Task: estimate the PBEsol result for In5ScN6 [No. 157] (cell parameters taken from In5AlN6).
Answer: single-crystal elastic constant C33 237.3 GPa, single-crystal elastic constant C44 42.91 GPa, Poisson's ratio from the Hill-averaged bulk and shear moduli 0.377, longitudinal acoustic velocity (polycrystalline average) 5.900 km s⁻¹, polycrystalline shear wave velocity 2.624 km s⁻¹ and θD from the mean sound velocity 361.5 K

Q: What does PBE give for wurtzite CuCl [P63mc]?
A: The single-crystal elastic constant C33 is 76.83 GPa, the single-crystal elastic constant C44 is 9.43 GPa, the Poisson's ratio from the Hill-averaged bulk and shear moduli is 0.399, the longitudinal acoustic velocity (polycrystalline average) is 3.918 km s⁻¹, the polycrystalline shear wave velocity is 1.608 km s⁻¹ and the θD from the mean sound velocity is 199.2 K.
Measurements on CuCl (sphalerite, F-43m) find a Debye temperature of 240 K (300 K). Measurements on CuCl (zincblende, F-43m) find a Poisson's ratio of 0.396 (Hill average from single-crystal stiffnesses, ultrasonic pulse), a longitudinal speed of sound of 3.512 km/s (Hill average from single-crystal stiffnesses, ultrasonic pulse) and a transverse speed of sound of 1.456 km/s (Hill average from single-crystal stiffnesses, ultrasonic pulse).

Task: estimate the BLYP+D3(BJ) result for magnesium antimonide [No. 164].
Answer: single-crystal elastic constant C33 92.28 GPa, single-crystal elastic constant C44 21.65 GPa, Poisson's ratio from the Hill-averaged bulk and shear moduli 0.293, longitudinal acoustic velocity (polycrystalline average) 4.375 km s⁻¹, polycrystalline shear wave velocity 2.365 km s⁻¹ and θD from the mean sound velocity 268.9 K
Measurements on it find a longitudinal speed of sound of 3.794 km/s (polycrystal, resonant ultrasound spectroscopy), a transverse speed of sound of 1.98 km/s and a Debye temperature of 241 K (single crystal, calorimetric, T^3 term of low-temperature heat capacity).

Q: What does PBEsol give for Mg3SSe2 [I-4m2]?
A: The single-crystal elastic constant C33 is 61.61 GPa, the single-crystal elastic constant C44 is 23.69 GPa, the Poisson's ratio from the Hill-averaged bulk and shear moduli is 0.359, the longitudinal acoustic velocity (polycrystalline average) is 4.983 km s⁻¹, the polycrystalline shear wave velocity is 2.338 km s⁻¹ and the θD from the mean sound velocity is 268.4 K.